Simulation summary

V₂CdZnO₇ (C2/m) (C2 order with 67% unlike pairs) was studied in PBEsol, where its volume equals 12.9 Å³/atom.
Within GFN1-xTB (tight binding), GeSi2N4 (Pm) (-0.75% biaxial strain in the (100) plane) is found to have a volume of 11.7 Å³/atom.
Fe4Co3Pt (P4/mmm) was studied in PBE, where its volume equals 12.2 Å³/atom.
Ge₂Si₃ (R3m) (-2.4% biaxial strain in the (0001) plane) was studied in GFN1-xTB (tight binding), where its volume equals 22.1 Å³/atom.
Within LDA, AlCu₂Ag (F4̄3m) is found to have a volume of 13.2 Å³/atom.
Within PBEsol, ZnPbS₂ (R3̄m) is found to have a volume of 20.3 Å³/atom.
Mo₃WO₁₂ (Pm) (-1% uniaxial strain along [100]) was studied in rVV10, where its volume equals 12.8 Å³/atom.
Within PBEsol, Co₂VTa (P4/mmm) is found to have a volume of 12.5 Å³/atom.
NiRu (R-3m) was studied in PBEsol, where its volume equals 12.0 Å³/atom.
Within MACE-MPA-0 (machine-learned potential), NiPtCoMn (Imma) is found to have a volume of 13.0 Å³/atom.
Within GFN1-xTB (tight binding), VTi₄CN₄ (Immm) (-1.6% biaxial strain in the (001) plane) is found to have a volume of 8.6 Å³/atom.
Ti₅Zr (P6̄m2) (+3% uniaxial strain along [11-20]) was studied in PBEsol, where its volume equals 17.8 Å³/atom.
Mo₂WN₃ (P6̄m2) (-3% uniaxial strain along [0001]) was studied in PBEsol, where its volume equals 9.7 Å³/atom.
Within PBE, CoTa₂ (I4/mcm) (+1% biaxial strain in the (001) plane) is found to have a volume of 15.7 Å³/atom. In experiments on unstrained CoTa2 (I4/mcm), the volume is 15.49 Å³/atom (diffraction).
GaScY₆N₈ (C2/m) (+1% uniaxial strain along [001]) was studied in PBE, where its volume equals 13.8 Å³/atom.
Within PBE, rhombohedral BiFeO3 (R3c) (-2% biaxial strain in the (10-10) plane) (remark: not the ground state) is found to have a volume of 12.1 Å³/atom. Experiment gives unstrained BiFeO3 (R3c) a volume of 12.36 Å³/atom (296 K, diffraction).
AlCNi₃ (Pm3̄m) (-1.5% biaxial strain in the (001) plane) was studied in MACE-MPA-0 (machine-learned potential), where its volume equals 10.5 Å³/atom.
Within r2SCAN, AlIn₃Cu₄O₈ (P2/m) (at 2 GPa) is found to have a volume of 12.6 Å³/atom.
bcc Fe (Im3̄m) was studied in EAM (force field), where its volume equals 11.8 Å³/atom. In experiments on it, the volume is 11.73 Å³/atom (diffraction).
Within PET-OMat-S (machine-learned potential), In₄Te (P4̄2₁c) is found to have a volume of 30.0 Å³/atom.
HfSi₃C₄ (R3m) was studied in PET-OMAD-S+D3(BJ) (machine-learned potential), where its volume equals 11.4 Å³/atom.
Within PBEsol, wurtzite InP (P6₃mc) (at 1 GPa) is found to have a volume of 24.9 Å³/atom. In the lab, InP (F-43m) at ambient pressure shows a volume of 25.03 Å³/atom (diffraction).
Mn3OF5 (C2/m) was studied in PBE+U, where its volume equals 13.1 Å³/atom.
Sb₂AlP₃ (P3m1) was studied in PBE, where its volume equals 29.3 Å³/atom.
Within PBEsol, quartz-type BPO4 (P3121) (+1% biaxial strain in the (0001) plane) is found to have a volume of 9.8 Å³/atom. Measurements on unstrained BPO4 (P3121) find a volume of 9.48 Å³/atom (diffraction).
Within PET-OMAD-S (machine-learned potential), ZnMgO₂ (Pmmn) (+3.6% uniaxial strain along [001]) is found to have a volume of 9.7 Å³/atom.
Within SevenNet-l3i5 (machine-learned potential), VGaS₄ (Cmmm) (at 5 GPa) is found to have a volume of 17.9 Å³/atom.
Within PBE, NbZr₂HfO₈ (Pmm2) (+2.4% biaxial strain in the (001) plane) is found to have a volume of 11.7 Å³/atom.
Within PBEsol, ZnSnSeTe (Pm) (-3% biaxial strain in the (001) plane) is found to have a volume of 26.0 Å³/atom.
Within PBEsol, HfSi₃O₈ (R3m) is found to have a volume of 19.9 Å³/atom.
Cd2STe (Cm) was studied in Stillinger-Weber (force field), where its volume equals 29.1 Å³/atom.
Within PBE+U, V₅Fe₂Li₅O₁₂ (C2) is found to have a volume of 9.5 Å³/atom.